Simulation summary

According to r2SCAN, ScTiB4 (Immm) has an energy of formation of -1.0 eV/atom.

At the HSE06 level, Co2HfSi2 (I4/mmm) (+1.5% biaxial strain in the (100) plane) shows a volume of 13 Å³/atom.

According to PET-MAD-S 1.6 (machine-learned potential), Ga5AlSb5As (P3m1) has an elastic constant C44 of 27.06 GPa, a Poisson's ratio (Hill average) of 0.246, a Vickers hardness (empirical estimate) of 4.899 GPa, a longitudinal speed of sound in a polycrystal of 4.280 km/s, a transverse speed of sound in a polycrystal of 2.483 km/s and an elastic Debye temperature of 270.6 K.

According to PBEsol, TiCo2Sn (Fm-3m) (on the lattice of HfCo2Sn) has a net moment of 0.5 μB/atom. As measured, unstrained TiCo2Sn (Fm-3m) has a saturation moment per atom of 0.49 μB.

According to r2SCAN, ordered In0.6Al0.4As (R3m) (at 3 GPa) (remark: without LO-TO splitting) has a top optical phonon of 384 cm-1.

At the LDA level, Rb2InAlS4 (P2/m) (remark: doubtful: it includes the strain energy of another functional's geometry) shows an energy of formation of -1.1 eV/atom.

At the HSE06 level, Ga3AlNAs3 (Pmm2) (on the lattice of Ga3AlNP3) shows a calculated smallest direct gap of 0.982 eV.

At the PBEsol level, ordered MgS0.75Te0.25 (R3m) (remark: without LO-TO splitting) shows a top optical phonon of 387 cm-1.